GGA-PBEsol gives KAg2SbTe4 [I-42m, no. 121] an energy of formation of -0.15 eV per atom.
GGA-PBE predicts that VTa2MoSi8 [P4/mmm] has an energy of formation of -0.42 eV per atom.
GGA-PBEsol predicts that anatase TiO2 [I41/amd] (-1% uniaxial strain along [110]) has a lowest optical phonon at the zone centre (negative if imaginary) of 142.4 cm⁻¹.
r2SCANh predicts that Ba2TiSnO6 [Pmm2, no. 25] (+1.5% biaxial strain in the (001) plane) has a theoretical smallest direct gap of 3.401 eV.
GGA-PBE gives LaNiGa2 [Cmmm, no. 65] (+2.25% biaxial strain in the (001) plane, other dimensions held) a density of states within about 0.2 eV of the Fermi level of 0.677 states/eV per atom.
PBE+D3 gives LaAl3O6 [R3] a mean electron mass of 0.39 electron masses.
GGA-PBE predicts that Ti4AlN5 [C2/m, no. 12] has a mean distance from the Ti site to its 6 nearest neighbours of 2.127 Å.
GGA-PBE predicts that Al3Ga2P4As [R3m, no. 160] has a hole mass (harmonic mean over directions) of 0.246 m_e.
In experiments on unstrained BaTiO3 (perovskite, P4mm), the refractive index is 2.4. In experiments on unstrained BaTiO3 (tetragonal perovskite, P4mm), the electronic permittivity is 5.3 (single crystal, ellipsometry). GGA-PBEsol gives tetragonal BaTiO3 [P4mm] (+3.6% shear strain between [110] and [001]) (remark: doubtful: the cells may differ in a second way, such as a distortion that only some of them made, so their differences needn't come from the stated change) a lowest optical phonon at the zone centre (negative if imaginary) of 161.4 cm⁻¹, a mean electronic relative permittivity of 5.945 and a long-wavelength refractive index (mean over directions) of 2.438.
Experiment gives unstrained CuRhO2 (R-3m) a volume of 11.71 Å³/atom (diffraction). GGA-PBEsol gives delafossite CuRhO2 [R-3m] (-1.5% biaxial strain in the (0001) plane) a volume of 11.3 Å³ per atom.
revPBE predicts that Si3CGe2 [P3m1, no. 156] (+3% biaxial strain in the (0001) plane) has a density of states within about 0.2 eV of the Fermi level of 0.088 states/eV per atom.
PBE+U gives NiB2O4F [P32] an energy of formation of -2.21 eV per atom.
HSE06 gives SrMn2BiO6 [I4mm, no. 107] a largest spin moment on one atom of 3.479 μB.
GGA-PBE predicts that a freestanding sheet of SnTe (+1.5% uniaxial strain in its plane, at right angles to a shortest lattice vector) (remark: doubtful: the k-points may have missed a band edge, or a crossing of bands) has an ionization potential of 4.11 eV.
GGA-PBE gives Co3NiCu2 [Cm, no. 8] (-1% uniaxial strain along [010]) a net moment of 0.91 μB per atom.
r²SCAN gives ScCdGe [P6_3mc, no. 186] a density of states within about 0.2 eV of the Fermi level of 0.383 states/eV per atom.
CHGNet 0.3.0 (machine-learned potential) predicts that SiSn [P6_3mc, no. 186] (at 6 GPa) has a volume of 25.5 Å³ per atom.
LDA gives TlAlO2 [Fd-3m, no. 227] a mean electronic relative permittivity of 5.411.
EAM (force field) predicts that TiTaMo6 [P4/mmm, no. 123] has a volume of 16.0 Å³ per atom.
rVV10 gives AlB2N2As [Cm] a lowest optical phonon at the zone centre (negative if imaginary) of -76.93 cm⁻¹.
GGA-PBEsol gives cubic NaO3Cl a theoretical band gap of 5.62 eV.
rVV10 predicts that Hg2SSe [R-3m, no. 166] has a volume of 23.8 Å³ per atom.
GGA-PBE gives NaLaW2O8 [I-4] (+1% uniaxial strain along [001]) a lattice constant a of 5.407 Å, a lattice constant c of 11.85 Å, a density of 6.301 g/cm³, a mean distance to the nearest neighbour of 1.929 Å, a shortest distance from Na to its first shell of neighbours of 2.574 Å and a longest distance from Na to its first shell of neighbours of 2.619 Å.
SevenNet-l3i5 (machine-learned potential) predicts that CuFeV2O7 [C2, no. 5] (+2.4% biaxial strain in the (010) plane, other dimensions held) has an energy relative to the unstrained cell of 9.910 meV/atom and a mean in-plane stress, positive in tension of 5.088 GPa.